Computed values

## tetragonal ScAlN2 in #123, (110) face, 6.4 Å thick film
HSE06 results
theoretical band-gap energy: 2.28 eV

## Mg2Pd3O8 in P63mc, Ir substituting for Pd, 1 in 6
r2SCAN results
remark: doubtful
total spin magnetic moment of the cell: 1 μB
largest atomic spin magnetic moment: 0.424 μB

## CrB-type ZrNi
PW91 results
enthalpy of formation: -0.48 eV atom⁻¹
experiment: formation enthalpy = -97.1 kJ/mol, or -0.503 eV/atom (powder, calorimetry)

## rhombohedral CrTaC2 in #166, (10-10) face, 5.3 Å thick film
PBE results
magnetic moment: 0.06 μ_B/atom

## rhombohedral SnGe in #166, (11-20) face, 6.6 Å slab, dangling bonds saturated with H
PBE results
conduction band minimum below the vacuum level: 3.97 eV

## rhombohedral InAlN2 in #166, (11-20) face, 6.2 Å thick film
HSEsol results
theoretical min. direct gap: 0.356 eV
experiment: Al0.5In0.5N (alloy, wurtzite, P63mc): optical gap = 2.56 eV (film, sputtered on sapphire, degenerate n-type 10^20-10^21 cm-3, Burstein-Moss shifted)

## beta-GaS
PBE+D3(BJ) results
volume per atom: 21.5 Å3/atom
experiment: volume = 21.57 Å³/atom (diffraction)

## Pt2Mo-type VNi2 in Immm, (010) surface, 5.3 Å film
PBE results
E_surf: 2.83 J m⁻²

## ZrO2, (100) film, about 9 Å thick, with Sn for the outermost Zr
PBE results
average nearest-neighbour interatomic distance: 2.090 Å
z_max − z_min of the atomic positions: 7.486 Å
nearest-neighbor distance between a substituted site and the rest of the film: 2.049 Å

## orthorhombic HfZrMo2Si2 in #26
PBEsol results
electronic density of states near the Fermi level (within about 0.4 eV): 0.457 states/eV per atom

## GaAlP2 in P3m1, neutral Ga interstitial, 36-atom cell, from the pure elements
vdW-DF-C09 results
remark: doubtful: it includes the strain energy of another functional's geometry
formation enthalpy: 2.80 eV

## trigonal AlB2P3 in #156, (11-20) face, 8.5 Å thick film
PBE+D3 results
remark: doubtful: it includes the strain energy of another functional's geometry
E_surf: 1.09 J m⁻²